## Ca2P2S6 (space group P21/c, no. 14)
derived from HSE06, and from an estimate of Ce³⁺'s light (PBEsol ΔSCF and a learned potential's force constants, scaled to measurement) results
band gap less the estimated energy of Ce³⁺'s emission: 1.57 eV

## CaTlI3 (space group Cmcm, no. 63)
derived from HSE06, and from an estimate of Ce³⁺'s light (PBEsol ΔSCF and a learned potential's force constants, scaled to measurement) results
band gap less the estimated energy of Ce³⁺'s emission: 0.99 eV